First-principles data

formula & space group & case & method & remark & theoretical band gap [eV] & observed \\
\hline
Ni$_3$Si & Pm$\bar{3}$m & under 1.5 GPa & PBE & - & 0.00 & Ni3Si (Pm-3m) at ambient pressure: band gap = 0 eV (metallic, no gap) \\
B1 CaSe & - & (001) in-plane biaxial strain of +2.4%, no out-of-plane cell relaxation & GW (G0W0@PBE) & - & 3.71 & unstrained CaSe (NaCl type, Fm-3m): band gap = 3.85 eV (single crystal, 2 K, indirect, X conduction band to Γ valence band) \\
CsO$_3$Cl & R3m & - & MS2 & - & 5.78 & - \\
rocksalt CdS & - & - & PBEsol & doubtful: the gap is so narrow that the bands may be crossed or inverted & 0.12 & CdS (phase not stated): band gap = 2.4 eV (bulk crystal) \\
AuCu3-type ScGa$_3$ & - & at the lattice parameters of ScAl$_3$ & PBEsol & - & 0.00 & unstrained ScGa3 (Pm-3m): band gap = 0 eV (a metal, no gap) \\
MgZnSe2 & R3m & - & PBEsol & - & 1.56 & - \\
rocksalt RbCl & Fm$\bar{3}$m & - & GW (G0W0@LDA) & - & 7.83 & band gap = 8.29 eV \\
rocksalt CaTe & - & - & LAK & - & 2.21 & optical gap = 4.1 eV \\
MgAu & P4/nmm & on the lattice of TiAu & r²SCAN & - & 0.00 & - \\
Ca$_4$SO$_3$ & Pm$\bar{3}$m & - & r²SCAN & - & 3.36 & - \\
BeTe & F$\bar{4}$3m & under uniaxial strain of -1% in the [111] direction & HSE06 & - & 2.52 & unstrained BeTe (zinc blende, F-43m): band gap = 2.8 eV (300 K, indirect, optical reflection) \\
LaAuGe & P6$_3$mc & ε$_{biax}$ = -1.5% in the (0001) plane & PBEsol & - & 0.00 & - \\
Mg$_2$Si & Fm$\bar{3}$m & - & GW (G0W0@PBE) & - & 0.54 & band gap = 0.77 eV (antifluorite, 0 K, indirect) \\
ZrO2 & P42/nmc & +3% uniaxial strain along [110], other dimensions held & HSE06@PBE & - & 5.77 & unstrained ZrO2 (tetragonal, P42/nmc): band gap = 5.8 eV \\
lonsdaleite Si & - & under uniaxial strain of +0.5% in the [11$\bar{2}$0] direction & GW (G0W0@PBE) & - & 0.89 & unstrained Si (4-layer polytype, P63/mmc): band gap = 1.2 eV (optical transmission) \\
CuAu3 & Pm-3m & - & LDA & - & 0.00 & band gap = 0 eV (ordered L1_2, metallic, no gap) \\
Al$_3$BN$_2$P$_2$ & P$\bar{4}$m2 & uniaxial strain ∥ [001]: +2.4%, transverse dimensions constant & TPSS & - & 0.26 & - \\
PbZnS$_2$ & P6$_3$mc & - & HSE06@PBE & - & 1.30 & - \\
Li$_2$ClF & P4/mmm & - & HSE06@PBE & - & 7.87 & - \\
α-Zr & P6$_3$/mmc & under 4.5 GPa & PBE & - & 0.00 & Zr (hexagonal, P63/mmc) at ambient pressure: band gap = 0 eV (a metal, no gap) \\
Ru$_2$AlSi & P4/mmm & (1+1) SL & PBE & - & 0.00 & - \\
PbTiO$_3$ & P4mm & ε$_{biax}$ = +1.5% in the (001) plane & r2SCAN0 & - & 3.89 & - \\
wurtzite ZnO & - & ε$_{biax}$ = +2% in the (0001) plane & GW (G0W0@PBE) & - & 1.85 & unstrained ZnO (wurtzite, P63mc): band gap = 3.2 eV \\
rutile GeO2 & P42/mnm & -1.5% biaxial strain in the (001) plane & HSE06@PBE & - & 3.58 & unstrained GeO2 (rutile, P42/mnm): band gap = 4.6 eV (single crystal, spectroscopic ellipsometry) \\
layered LiCoO2 & R-3m & - & GW (G0W0@PBE) & - & 2.05 & - \\
HfSiSe4 & I41/amd & - & PBE & - & 0.60 & - \\
antifluorite Li$_2$Se & Fm$\bar{3}$m & - & HSE06@PBE & - & 3.79 & - \\
Hf$_2$SiGeS$_2$ & P$\bar{4}$m2 & - & LDA & - & 0.00 & - \\
sphalerite (ZnS) & - & (001) in-plane biaxial strain of +2%, no out-of-plane cell relaxation & mBJ & - & 3.60 & unstrained ZnS (β, F-43m): band gap = 3.54 eV (300 K) \\
BN & F-43m & - & HSE06 & - & 5.80 & band gap = 6.4 eV (zincblende, 300 K) \\
rock-salt BaS & Fm-3m & - & PBEsol & - & 1.99 & band gap = 3.8 eV (rock salt, indirect) \\
3R-InCuO$_2$ & - & - & PBEsol & - & 0.36 & - \\